SnPbSi6 [P-42m] was studied in DFT (LDA), where its bulk modulus B equals 76 GPa.

Within DFT (LDA), wurtzite CdO is found to have a bulk modulus B of 106 GPa. When CdO (Fm-3m) is measured, the bulk modulus is 150 GPa (powder, high-pressure X-ray diffraction).

Within DFT-PBE, In4Al2P3As3 [P3m1] is found to have a bulk modulus B of 60 GPa.

Within MACE-MPA-0 (machine-learned potential), YOs4P12 [Im-3] is found to have a bulk modulus B of 197 GPa. As measured, it has a bulk modulus of 189 GPa (filled skutterudite).

Within MACE-MPA-0 (machine-learned potential), ordered Ba0.5Ca0.5ZrO3 [Cmcm] is found to have a bulk modulus B of 148 GPa.

wurtzite AlAs [P6_3mc] was studied in DFT-r2SCAN, where its bulk modulus B equals 76 GPa. Measurements on AlAs (zincblende, F-43m) find a bulk modulus of 77 GPa.

Within PET-OMat-S (machine-learned potential), RuCu3 [R-3m] is found to have a bulk modulus B of 169 GPa.

RbPF6 [R-3] was studied in DFT-PBEsol, where its bulk modulus B equals 13 GPa.

Mo3Ag [P2/m] was studied in EAM (force field), where its bulk modulus B equals 186 GPa.

Within CHGNet 0.3.0 (machine-learned potential), B2 MgY [Pm-3m] is found to have a bulk modulus B of 47 GPa. Experiment gives it a bulk modulus of 42 GPa (Voigt average from measured stiffnesses).

ordered InAs0.5Sb0.5 [P-4m2] (with the lattice vectors of In2PSb) was studied in DFT-r2SCAN, where its bulk modulus B equals 63 GPa.

Within PET-OMat-S (machine-learned potential), CoNiCu [P3m1] is found to have a bulk modulus B of 177 GPa.

CdHgZnTe3 [P3m1] was studied in DFT-PBE, where its bulk modulus B equals 36 GPa.

Within DFT-PBE, IrSn2 [Fm-3m] is found to have a bulk modulus B of 113 GPa.

Within Stillinger-Weber (force field), HgZn2SeTe2 [P3m1] is found to have a bulk modulus B of 56 GPa.

NbN [Fm-3m] was studied in DFT-r2SCAN, where its bulk modulus B equals 324 GPa. In the lab, it shows a bulk modulus of 319 GPa (on a polycrystal).